{"formula": "BiCdO2I", "sg": "P21/m, No. 11", "xc": "r²SCAN+rVV10", "volume per atom [Å3/atom]": 22}
{"formula": "CsSbS2", "sg": "C2/c", "expt.": "CsSbS2 (P21/c): volume 32.64 Å³/atom (diffraction)", "xc": "r2SCAN", "volume per atom [Å3/atom]": 37}
{"formula": "Y2BiS3Cl3", "sg": "Pmmn, No. 59", "xc": "r²SCAN+D4", "volume per atom [Å3/atom]": 27}
{"formula": "CuFeS2", "sg": "F-43m", "expt.": "CuFeS2 (I-42d): volume 18.22 Å³/atom (diffraction)", "xc": "r2SCAN", "volume per atom [Å3/atom]": 18}